Computed values

With r2SCAN, we obtain for HfZrCu6 [Pmm2] a unit-cell edge length a of 4.411 Å, a b of 5.638 Å and a lattice constant c of 4.514 Å. Calculations on the hexagonal Bi1 N1 Sr3 (11-20) surface [P63/mmc] (10.9 Å film) with PBEsol yield a surface energy of 0.70 J m⁻². Calculations on hexagonal Al2 As2 Sr1 [P63/mmc] with PBEsol+D3(BJ) (remark: doubtful: the gap is so narrow that the bands may be crossed or inverted) yield a theoretical E_g^dir of 0.719 eV. With LC-ωPBE, we obtain for monoclinic S8 V5 [C2/m] a theoretical maximum bandgap in the neighbourhood of the Fermi energy of 4.845 eV, a theoretical energy gap between occupied and unoccupied states of 4.845 eV and a largest local spin magnetic moment μ_spin of 1.879 μ_B. Measurements on it find an ordered moment of 1.5 μB (for V, neutron diffraction). With r2SCAN, we obtain for a beryllium atom occupying a gallium lattice site in beta-CoGa (1 in 16) a unit-cell edge length a of 2.830 Å, an average distance from the impurity site to the 8 nearest atoms of 2.418 Å and a ΔV_atom/V_atom of -1.465 %. Calculations on the tetragonal Cd1 Ge1 K2 Se4 (100) surface [I-42m] (11.9 Å film) with WC yield a conduction band minimum below the vacuum level of 3.64 eV. With HSE06, we obtain for orthorhombic Au3 Sn3 Sr1 [Pmmn] a near-Fermi-level density of states (DOS, window half-width ≈ 0.4 eV) of 0.272 states/eV per atom. Calculations on a sodium atom occupying a zinc lattice site in ilmenite-type ZnSiO3 [R-3] (1 in 8) with AM05 (remark: doubtful: it includes the strain energy of another functional's geometry) yield a substitution energy E_sub of 1.51 eV. With HSE12, we obtain for the trigonal Br6 Na3 Sc1 (0001) surface [P-31c] (19.4 Å film) an ionisation energy of 8.63 eV. Calculations on a silicon atom occupying a germanium lattice site in chalcopyrite MgGeAs2 (1 in 8) with vdW-DF (remark: doubtful: it includes the strain energy of another functional's geometry) yield a substitution energy E_sub of -0.17 eV. With PBEsol, we obtain for the rhombohedral Co1 Cu3 Ni1 (11-20) surface [R3m] (3.7 Å film) a near-Fermi-level density of states (DOS, window half-width ≈ 0.2 eV) of 0.930 states/eV per atom, a near-E_F spin polarization of -57.68 % and a largest local spin magnetic moment μ_spin of 1.899 μ_B. With r2SCAN, we obtain for a manganese atom occupying a cobalt lattice site in cubic Co1 Rh1 Sn1 Zn1 [F-43m] (25% Mn) (remark: doubtful) a M_tot per cell of 7.325 μ_B.